Simulation summary

orthorhombic Sc(CN2)Cl in Pmma | HSE06 | calculated VBM–CBM gap: 3.6 eV
cubic cesium hexachlorotechnetate (Cs2TcCl6) in Fm-3m | r²SCAN | net spin moment: 0.0 μB/atom
rhombohedral yttrium manganite (YMnO3) in R3 | r²SCAN+U | mean atomic volume: 12 Å³ per atom [experiment: YMnO3 (P63cm): volume 12.49 Å³/atom (diffraction)]
orthorhombic LiSb(BF4)F3 in Pmn2_1 | PBE | net spin moment: 0.0 μB/atom
Rb2Mn2O3(SeO3)2 in R3m | r²SCAN+U | largest atomic magnetic moment: 2.60 μ_B | magnetisation μ_0M: 0.00 T | energy gain of the FM state over the most stable alternative spin configuration: -62 meV per magnetic atom
tetragonal (NH4)2(Br3)Br in P-42m | r²SCAN+rVV10 | net spin moment: 0.0 μB/atom
cryolite-type sodium hexafluoromanganate(III) | r²SCAN+U+rVV10 (remark: the magnetic order is undecided) | net spin moment: 0.4 μB/atom
CrNbO4 in Pnc2 | PBE | formation enthalpy: -2.4 eV per atom
orthorhombic Mg5Mn2O8 in Immm | r²SCAN (remark: the magnetic order is undecided) | net spin moment: 0.0 μB/atom
monoclinic AlV2BO8 in C2 | r²SCAN | mean atomic volume: 16 Å³ per atom
cubic Sr2CuFeO6 in Fm-3m | r²SCAN+rVV10 | mean atomic volume: 11 Å³ per atom
rhombohedral La2CI2 in R-3m | r²SCAN+rVV10 | net spin moment: 0.0 μB/atom
tetragonal CuFeCl4 in P-42c | r²SCAN+U+rVV10 | density ρ: 3.08 g/cm^3 | decomposition energy ΔE_d (compound minus competing phases): 72 meV atom⁻¹
orthorhombic NaBa2NbO4(O2) in Amm2 | r²SCAN | formation enthalpy: -2.6 eV per atom
orthorhombic ZrGa2 in Cmmm | r²SCAN | net spin moment: 0.0 μB/atom
rhombohedral vanadium(III) chloride (VCl3) in R-3 | HSE06 | calculated VBM–CBM gap: 2.6 eV [experiment: VCl3 (R-3): band gap 2.08 eV (film, 1 layer, 4.3 K, scanning tunnelling spectroscopy)]